LaAgGa₂Al [I4̄m2] was studied in HSE06 hybrid DFT, where its lowest optical phonon at the zone centre (negative if imaginary) equals 68.91 cm⁻¹.
BaCF [C2/m] (+1.2% biaxial strain in the (001) plane) was studied in HSE06+BSE, where its binding energy of the lowest direct exciton equals 1.290 eV, its energy of the lowest bright exciton equals 4.069 eV and its refractive index at 589 nm with excitons equals 1.773.
Within r2SCAN meta-GGA, Na₃In₂GaO₆ [C2/m] is found to have a formation energy of -1.84 eV/atom.
CdZnGa6 [P4/mmm] was studied in DFT (PBEsol), where its bulk modulus equals 62 GPa.
Mg4PdIn [I422] was studied in HSE06 hybrid DFT, where its volume equals 21.1 Å³/atom.
Within TM, HfW [P2₁/m] (fixed TiW cell) is found to have a theoretical band gap of 0.00 eV.
YAu₅As [P4/mmm] (fixed YPt₅As cell) was studied in HISS, where its theoretical band gap equals 0.00 eV.
Within r2SCAN+D3(BJ), Ca₃GaN [Pm3̄m] is found to have a volume of 22.6 Å³/atom.
Within AM05, Ca2Hf3ZrIr4 [C222] is found to have a density of states within about 0.4 eV of the Fermi level of 0.621 states/eV per atom.
Within HSE06 hybrid DFT, ordered Ga₀.₇₅Al₀.₂₅N [P4̄3m] is found to have a theoretical band gap of 3.64 eV. When Ga0.75Al0.25N (alloy, P63mc) is measured, the band gap is 3.95 eV (film, 106 nm, 300 K, spectroscopic ellipsometry).
Within PET-OMat-S (machine-learned potential), MgHfZrZn [P4mm] (remark: without LO-TO splitting) is found to have a highest zone-center phonon frequency of 221 cm-1.
Within DFT (PBEsol), Mg₃ZnSTe₃ [R3m] is found to have a bulk modulus of 43 GPa.